PBE gives half-Heusler CePdBi a density of 9.338 g/cm³, a mean distance to the nearest neighbour of 2.974 Å, a lattice constant a of 6.868 Å and a mean distance from the Ce site to its 4 nearest neighbours of 2.974 Å. Experiment gives CePdBi (F-43m) a = 6.818 Å (powder, X-ray diffraction). PBE gives C15 RbBi2 (ε_biax = +2% in the (001) plane) a density of 7.204 g/cm³, a mean distance to the nearest neighbour of 3.601 Å, a shortest distance from Rb to its first shell of neighbours of 3.955 Å, a longest distance from Rb to its first shell of neighbours of 4.226 Å and a strain normal to the (001) plane of -2.659 %. PBEsol predicts that orthorhombic zirconium germanate (space group Pmma) has a density of 5.072 g/cm³, a mean distance to the nearest neighbour of 1.933 Å, a lattice constant a of 3.859 Å, a lattice constant b of 3.809 Å, a lattice constant c of 10.15 Å and a mean distance from the Ge site to its 5 nearest neighbours of 1.921 Å. PBEsol gives rock-salt scandium monoselenide a density of 5.250 g/cm³, a mean distance to the nearest neighbour of 2.696 Å, a lattice constant a of 5.392 Å and a mean distance from the Se site to its 6 nearest neighbours of 2.696 Å. In experiments on it, a = 5.437 Å (diffraction).